DFT results

[optB88-vdW] Ba2TiSnO6 (space group Fm-3m): atomic volume = 14 Å³/atom
[PET-OMat-S (machine-learned potential)] ordered Cd0.2Zn0.8S0.8Te0.1Se0.1 (space group Pm), uniaxial strain ∥ [100]: -1.5%: atomic volume = 22 Å³/atom
[GGA-PBEsol] AgFeF4 (space group Cmmm), uniaxial strain ∥ [100]: -1.5%: atomic volume = 14 Å³/atom
[LDA] CsCl-type YCu, at a pressure of 1 GPa: atomic volume = 19 Å³/atom
[PET-OMat-S (machine-learned potential)] Ru2Ir (space group C2/c): atomic volume = 14 Å³/atom
[GGA-PBEsol] Ti3Ag (space group Pm-3n): atomic volume = 16 Å³/atom [measured: Ti3Ag (P4/mmm): volume 17.31 Å³/atom (diffraction)]
[PBE+D3(BJ)] Ag2Se (space group Fm-3m), +1.2% biaxial strain in the (001) plane: atomic volume = 21 Å³/atom [measured: unstrained Ag2Se (P212121): volume 19.86 Å³/atom (290 K, diffraction)]
[PET-OMat-S (machine-learned potential)] ordered Sc0.6In0.4N (space group R-3m): atomic volume = 12 Å³/atom
[BKS (force field)] SiO2 (space group I4/mmm), at a pressure of 6 GPa: atomic volume = 17 Å³/atom [measured: SiO2 (P3221) at ambient pressure: volume 12.56 Å³/atom (diffraction)]
[GGA-PBEsol] Y2ScInN4 (space group Cm), -1% biaxial strain in the (001) plane: atomic volume = 13 Å³/atom
[GGA-PBEsol] GaBNP (space group P3m1): atomic volume = 12 Å³/atom
[SevenNet-0 (machine-learned potential)] ordered Ta0.5Nb1.5CN (space group C2/m), (100) biaxial strain, ε = +1.5%: atomic volume = 11 Å³/atom